Calculated properties

Task: estimate the B3LYP result for ordered Hg0.6Zn0.4Te (space group Imm2, #44).
Answer: theoretical band gap 0.86 eV

Q: What does PET-MAD-S 1.6 (machine-learned potential) give for Zr2MoAu (space group P4/mmm, #123) (remark: without LO-TO splitting)?
A: The ω_max(Γ) is 219 cm-1.

Q: What does r²SCAN+SOC give for Sc2CrAuC (space group P4/mmm) (at 4 GPa)?
A: The density of states within about 0.2 eV of the Fermi energy is 0.413 states/eV per atom and the maximum on-site orbital magnetic moment (absolute value) is 0.034 μB.

Task: estimate the DFT-LDA result for CsScGeBr3Cl3 (space group P1, #1).
Answer: mean clamped-ion dielectric constant 3.434 and directionally averaged long-wavelength refractive index 1.853

Task: estimate the WC result for IrRh2Al3 (space group P4/mmm, #123).
Answer: density of states within about 0.2 eV of the Fermi energy 0.287 states/eV per atom

Q: What does r2SCAN meta-GGA give for Ru5RhAl6 (space group P4/mmm)?
A: The enthalpy of formation is -0.80 eV per atom.

Task: estimate the r2SCAN meta-GGA result for KLi2F3 (space group I4/mmm, #139).
Answer: CBM effective mass 0.62 m0

Task: estimate the HSE03 result for ScCo3B2 (space group P6/mmm, #191) (remark: doubtful: it relaxed to a cell whose proportions differ from the given one's by over 8%).
Answer: volume per atom 9.9 Å³ per atom
Experiment gives ScCo3B2 (P6/mmm) a volume of 10.27 Å³/atom (diffraction).